{"formula": "La₂NiAs₂", "sg": "P6₃/mmc, no. 194", "xc": "DFT-r2SCAN", "bulk modulus B_0 [GPa]": 88}
{"formula": "FeTiSbO₆", "sg": "R3, no. 146", "xc": "r2SCAN+U", "bulk modulus B_0 [GPa]": 156}
{"formula": "Sc(OH)F₂", "sg": "Pmc2₁, no. 26", "xc": "DFT-r2SCAN", "bulk modulus B_0 [GPa]": 80}
{"formula": "C40 VSi2", "sg": "P6222", "case": "no spin", "xc": "DFT-r2SCAN", "bulk modulus B_0 [GPa]": 189, "experimental value": "VSi2 (P6222): bulk modulus = 167.2 GPa (single crystal, Hill average of measured single-crystal elastic constants)"}
{"formula": "Mn₃Ni₄Al", "sg": "P4/mmm, no. 123", "xc": "DFT-r2SCAN", "bulk modulus B_0 [GPa]": 158}
{"formula": "Y₂NbB₄N", "sg": "P6₃/mmc, no. 194", "xc": "DFT-r2SCAN", "bulk modulus B_0 [GPa]": 206}
{"formula": "RbZrS₂", "sg": "P6₃/mmc, no. 194", "xc": "DFT-r2SCAN", "bulk modulus B_0 [GPa]": 59}
{"formula": "La2Co3Si5", "sg": "Ibam", "case": "no spin", "xc": "DFT-r2SCAN", "bulk modulus B_0 [GPa]": 135}